First-principles data

[PBEsol] tantalum hafnium aluminum boride TaHf2AlB8 in P6/mmm (remark: without LO-TO splitting): ω_max(Γ) = 881 cm⁻¹
[PET-OMat-S (machine-learned potential)] Pd3AuSn2 in P-3m1: formation energy = -0.41 eV/atom
[PBEsol] Zn2Ba2O2SeTe in P3m1: lowest q = 0 optical phonon frequency ν_opt (minus sign if imaginary) = 41.92 cm⁻¹
[PBEsol] ordered RbCl0.25Br0.75 in Pm-3m, -2.4% uniaxial strain along [110]: strain energy per atom = 0.975 meV per atom, uniaxial stress σ (positive in tension) = -0.331 GPa
[HISS] ordered Ge0.1Si0.9 in R3m: volume = 20.1 Å3/atom
[GLLB-SC] ordered Mg0.5Zn0.5Te in R3m: computed minimum direct energy gap = 2.237 eV
[r2SCAN] Zr-Sc-Cd compound Zr3ScCd4 in I4mm, on the lattice of Zr3ScAu4: ⟨d_NN⟩ = 2.944 Å, ⟨d_NN⟩ (Cd site, 14-fold coordination) = 3.148 Å
[PET-OMat-S (machine-learned potential)] hafnium copper germanide HfCuGe in P63/mmc: volume = 16.2 Å3/atom
[PBEsol] Ruddlesden-Popper TiSr2O4 in I4/mmm: lowest q = 0 optical phonon frequency ν_opt (minus sign if imaginary) = 113.7 cm⁻¹, lattice thermal conductivity at 300 K, averaged over x, y and z = 5.540 W/(m·K), κ_ph(300 K) perpendicular to the c axis = 5.968 W/(m·K), lattice thermal conductivity in the c direction at 300 K = 4.682 W/(m·K), orientation-averaged phonon thermal conductivity at 300 K for isotopically pure material = 5.559 W/(m·K) [experiment: TiSr2O4 (I4/mmm): thermal conductivity 2.9 W/(m K) (film, 200 nm, along c, 295 K, time-domain thermoreflectance)]
[AM05] magnesium iron oxide MgFe2O3 in C2/m (remark: not the ground state): electronic DOS in a window of about ±0.4 eV centered on the Fermi energy = 0.741 states/eV per atom, largest local spin magnetic moment μ_spin = 3.364 μB
[PET-MAD-S 1.6 (machine-learned potential)] Cd2Mg2STe3 in P3m1: incompressibility = 40 GPa
[r2SCAN] ordered InAs0.25Sb0.75 in P3m1 (remark: without LO-TO splitting): ω_max(Γ) = 206 cm⁻¹
[SCAN0] NaHS in I4/m: volume = 17.2 Å3/atom
[r2SCAN] ordered Al0.5In0.5O in I4mm, +2% uniaxial strain along [110], other dimensions held: strain energy per atom = 5.384 meV per atom, uniaxial stress σ (positive in tension) = 5.664 GPa
[HISS] Sn4MgS5 in R-3m, on the lattice of Pb4MgS5 (remark: doubtful): computed band gap E_g = 0.31 eV
[optB88-vdW] titanium iron boride TiFeB2 in Amm2: electronic DOS in a window of about ±0.2 eV centered on the Fermi energy = 0.471 states/eV per atom, mean Fermi speed = 2.645 10⁵ m/s, electron spin polarization in an energy window around E_F = 21.65 %, largest local spin magnetic moment μ_spin = 1.611 μB